Within LDA, Pb5SnSe6 (space group #162) is found to have a mean atomic volume of 27.7 Å³ per atom.
Within rVV10, titanium ditelluride (TiTe2) (space group #186) (+4.5% (0001) biaxial strain) is found to have a mean atomic volume of 30.0 Å³ per atom. In the lab, unstrained TiTe2 (P-3m1) shows a volume of 26.76 Å³/atom (diffraction).
Within PBEsol+SOC, ordered Sn0.25Si0.25Ge0.5 (space group #156) is found to have a mean atomic volume of 25.0 Å³ per atom.
Within GGA-PBEsol, HfPd (space group Cmcm) is found to have a mean atomic volume of 18.1 Å³ per atom.